DFT results

[hybrid DFT (HSE06)] LN-type zinc metatitanate, Re replacing Ti (ReTi), on 1 of 8 sublattice sites (remark: doubtful: it includes the strain energy of another functional's geometry): ΔE_sub = 5.80 eV
[hybrid DFT (HSE06)] Cu3AlS4 (I-42m): DOS within ~0.4 eV of E_F = 0.525 states/eV per atom
[DFT (r2SCAN)] Hf2S3 (C2/m), (010) surface, 5.3 Å film: mean nearest-neighbor separation = 2.498 Å, slab thickness between the outermost nuclei = 3.707 Å, separation of the closest pair of atoms = 2.478 Å
[BEEF-vdW] InBi2SbTe6 (Imm2) (remark: doubtful: it includes the strain energy of another functional's geometry): formation energy per atom = -0.03 eV per atom
[DFT (r2SCAN)] SrAsF (Cmcm): mean atomic volume = 20.7 Å³ per atom
[vdW-DF-C09] In7NP6 (Imm2), neutral P vacancy (site 2 of 3), 28-atom cell, from the pure elements (remark: doubtful: it includes the strain energy of another functional's geometry): energy of formation = 2.00 eV
[HSEsol] LaYFe2CGe2 (Cm), (010) surface, 8.0 Å film: DOS within ~0.2 eV of E_F = 0.281 states/eV per atom, spin polarization near the Fermi level = 32.50 %, max. atomic spin moment m_s = 2.272 Bohr magnetons
[HISS] alpha-elemental tin (Fd-3m), substitutional W impurity (WSn), on 1 of 32 sublattice sites (remark: doubtful: a missing or small moment may come from starting with too little spin, or none): DOS within ~0.4 eV of E_F = 0.203 states/eV per atom
[MS1] Sn2Ag3Au4(001) (C2/m), film 17.1 angstroms in thickness (remark: doubtful: it includes the strain energy of another functional's geometry): surface formation energy = 0.79 J m-2
[hybrid DFT (HSE06)] β-arsenic(III) telluride (R-3m), Ni replacing Te (NiTe) (3-fold site), on 1 of 21 sublattice sites: theoretical maximum gap around the Fermi energy = 0.297 eV, theoretical HOMO-LUMO gap = 0.297 eV; vs experiment: undoped As2Te3 (alpha, monoclinic, C2/m): band gap 0.46 eV
[hybrid DFT (HSE06)] Ba6ZrO8 (Fm-3m): formation energy per atom = -2.87 eV per atom
[PET-OMAD-S (machine-learned potential)] MgZn5Se4Te2 (P31m), (10-10) surface, 12.4 Å film: surface formation energy = 0.29 J m-2
[hybrid DFT (HSE06)] In5Ti2 (P4/mbm), Tl replacing In (TlIn) (site 1 of 2), on 1 of 20 sublattice sites: ΔE_sub = 0.50 eV
[DFT (r2SCAN)] Al2Cu4HfCa (P-6m2), W replacing Hf (WHf), on 1 of 4 sublattice sites: unit-cell edge length a = 4.216 Å, unit-cell edge length c = 8.434 Å, average distance from the dopant site to its 14 nearest neighbors = 2.795 Å, relative change in volume per atom = -1.550 %
[WC] SnSc3O (C2/m), Bi replacing Sn (BiSn), on 1 of 6 sublattice sites: DOS within ~0.4 eV of E_F = 0.850 states/eV per atom
[DFT (PBEsol)] PtSr2H6(110) (Cmce), film 7.7 angstroms in thickness: E_vac − E_CBM = 1.96 eV
[r2SCAN+SOC] Cu9Ag2Ca (C2/m): DOS within ~0.4 eV of E_F = 0.315 states/eV per atom
[DFT (r2SCAN)] Y4LaSe5(11-20) (R-3m), film 8.1 angstroms in thickness: workfunction = 2.74 eV
[hybrid DFT (HSE06)] lithium niobate-type zinc metagermanate, Ga replacing Zn (GaZn), on 1 of 8 sublattice sites: ΔE_sub = 0.94 eV
[PET-MAD-S 1.6 (machine-learned potential)] Cu3Au-type InPt3: mean atomic volume = 16.2 Å³ per atom; vs experiment: volume 15.86 Å³/atom (diffraction)
[MACE-MPA-0+D3(BJ) (machine-learned potential)] copper(II) metasilicate (Pmma), Se replacing O (SeO) (2-fold site), on 1 of 18 sublattice sites (remark: not the ground state): ΔE_sub = 4.20 eV
[WC] CdK2Cs2AsP (R3m): mean atomic volume = 40.5 Å³ per atom
[hybrid DFT (HSE06)] Ga6Mn (Cmcm), neutral Ga vacancy defect (VGa) (site 2 of 3), calculated in a cell of 28 atoms: DOS within ~0.4 eV of E_F = 0.360 states/eV per atom, spin polarization near the Fermi level = -7.13 %, cell spin magnetic moment = 11.76 Bohr magnetons, max. atomic spin moment m_s = 3.439 Bohr magnetons
[Stillinger-Weber (force field)] ZnCd4Se2S3 (P1): mean atomic volume = 24.9 Å³ per atom